| crystal | symmetry | case | method | remark | result | expt. |
|---|---|---|---|---|---|---|
| Nb6MnIn | Pm-3, #200 | - | rMS-RPBEl | - | V/N 17.3 A^3/atom | - |
| MoCo3Si5 | I-4m2, #119 | - | GFN1-xTB (tight binding) | - | V/N 14.4 A^3/atom | - |
| Ga6AlAsSb6 | Imm2, #44 | - | optB86b-vdW | doubtful: the gap is so narrow that the bands may be crossed or inverted | computed minimum vertical band gap 0.074 eV | - |
| KCO2H | Cmcm, #63 | +1% biaxial strain in the (100) plane | r²SCANh | doubtful: the result may owe much to the strain of another method's geometry | strong-absorption edge at α = 10 × 10⁴ cm⁻¹ 7.035 eV | - |
| Ti6InSn | Pm-3, #200 | - | SevenNet-l3i5 (machine-learned potential) | - | isotropic shear modulus μ (Hill approximation) 25.84 GPa; Young's modulus (Voigt–Reuss–Hill average) 72.23 GPa; elastic stiffness constant C11 183.9 GPa; elastic stiffness constant C12 84.93 GPa; elastic stiffness constant C44 16.20 GPa; Poisson's ratio (Hill) 0.398 | - |
| CaCoSb2 | P4/nmm, #129 | at 4 GPa | GGA-PBEsol | doubtful: the k-mesh, or the interpolation on it, may be too coarse | magnetocrystalline anisotropy energy (positive for an easy axis) 0.008 meV atom⁻¹; magnetocrystalline anisotropy constant K (K > 0 for an easy axis) 0.061 MJ/m³ | - |
| La2Sn2O5Se2 | I4/mmm | - | OFR2 | - | formation enthalpy -2.15 eV atom⁻¹ | - |
| ScKS2O8 | C2/m | on the lattice of ScAgS2O8 | HSE06+BSE | - | binding energy E_bind of the lowest momentum-direct exciton 1.668 eV; first bright exciton energy EX 5.002 eV; strong-absorption edge at α = 10 × 10⁴ cm⁻¹ 4.905 eV; reflectivity R(λ = 589 nm) 6.740 %; n at 589 nm 1.701 | unstrained ScKS2O8 (phase not stated): refractive index 1.528 (single crystal, at 589 nm, in the basal plane, crystals regarded as uniaxial positive) |
| Cu2SnSiBr12 | P-1 | - | LDA+U | - | D(E) averaged from about 0.4 eV below to about 0.4 eV above EF 0.411 states/eV per atom | - |
| Zr4PbSiN2 | P2/m, #10 | - | HSE | - | computed band gap 0.00 eV | - |
| CdGaAlSe3Te | P1, #1 | - | r²SCAN | - | formation enthalpy -0.76 eV atom⁻¹ | - |
| CmCl3 | P63/m, #176 | +1.2% shear strain between [11-20] and [1-100] | r²SCANh | - | net magnetization 1.75 μB/atom | - |
| HfTiSnS6 | R-3, #148 | R-3 order with 0% unlike pairs | rev-vdW-DF2 | - | V/N 21.8 A^3/atom | - |
| Fe2ZrSi2 | I4/mmm, #139 | - | AM05 | - | D(E) averaged from about 0.2 eV below to about 0.2 eV above EF 0.812 states/eV per atom | - |
| Al2Ti2O7 | C2/m | - | GGA-PBEsol | - | harmonic mean of the directional hole effective masses 1.494 m_0 | - |
| Mn2GeI6 | P-31m, #162 | - | HSE | - | computed band gap 3.23 eV | - |
| CsCaBiBr6 | P312, #149 | - | HSE | - | V/N 44.0 A^3/atom | - |
| W3CrO12 | Cm, #8 | - | GGA-PBEsol | - | V/N 13.6 A^3/atom | - |
| MnNi2P | P4/mmm, #123 | - | PET-OMat-S (machine-learned potential) | - | isotropic shear modulus μ (Hill approximation) 66.41 GPa; Young's modulus (Voigt–Reuss–Hill average) 175.1 GPa; elastic stiffness constant C11 207.8 GPa; elastic stiffness constant C12 111.6 GPa; elastic stiffness constant C13 136.5 GPa; elastic stiffness constant C33 299.8 GPa | - |
| skippenite (Bi2Se2Te) | R-3m | +3.6% uniaxial strain along [0001], other dimensions held | HSE06+D3 | - | computed minimum vertical band gap 1.592 eV; median of the optical transition energies 3.098 eV; energy relative to the unstrained structure 2.686 meV atom⁻¹; uniaxial stress σ (positive in tension) 0.582 GPa | unstrained Bi2Se2Te (alloy, R-3m): band gap 0.25 eV (ARPES at 10-80 K) |
| ScAu2Zn | Fm-3m, #225 | - | r²SCAN | - | D(E) averaged from about 0.2 eV below to about 0.2 eV above EF 0.470 states/eV per atom; mean Fermi speed 7.572 10⁵ m/s; isotropic shear modulus μ (Hill approximation) 22.89 GPa; Young's modulus (Voigt–Reuss–Hill average) 64.64 GPa; elastic stiffness constant C11 138.3 GPa; elastic stiffness constant C12 113.7 GPa | - |
| MnFeGa | Pnma, #62 | - | GGA-PBEsol | - | net magnetization 1.67 μB/atom | - |
| NbMo3SSe7 | Pm, #6 | - | TM | - | D(E) averaged from about 0.4 eV below to about 0.4 eV above EF 0.314 states/eV per atom | - |
| Ta2TiO6 | Cm, #8 | - | DFT-LDA | - | computed band gap 0.00 eV | - |
| CuAlSeS | P-4, #81 | - | PET-MAD-S 1.6 (machine-learned potential) | - | bulk modulus B 74 GPa | - |
| PtB | R-3m, #166 | - | r²SCAN+rVV10 | - | formation enthalpy -0.20 eV atom⁻¹ | - |
| FeSbO4 | C2, #5 | - | GGA-PBEsol | doubtful | harmonic mean of the directional hole effective masses 2.636 m_0 | - |
| NbPt | P4/nmm, #129 | - | DFT-LDA | doubtful: it includes the strain energy of another functional's geometry | formation enthalpy -0.51 eV atom⁻¹ | - |
| Zr3Co3Zn2Hg | Amm2, #38 | Amm2 order with 50% unlike pairs | GGA-PBEsol | - | D(E) averaged from about 0.4 eV below to about 0.4 eV above EF 0.878 states/eV per atom; spin polarisation of the electronic states near the Fermi level -3.83 %; largest local spin magnetic moment μ_spin 0.361 μ_B; energy relative to the Amm2 ordering with 33% unlike pairs 4.562 meV atom⁻¹ | - |
| TiCr2Pt9 | P4/mmm, #123 | - | GGA-PBEsol | - | bulk modulus B 262 GPa | - |
| NbSnTeS2Se | Cm | - | rVV10 | - | formation enthalpy -0.55 eV atom⁻¹ | - |
| TaNbAu8 | P4/m | - | HSE | doubtful: it includes the strain energy of another functional's geometry | formation enthalpy 0.03 eV atom⁻¹ | - |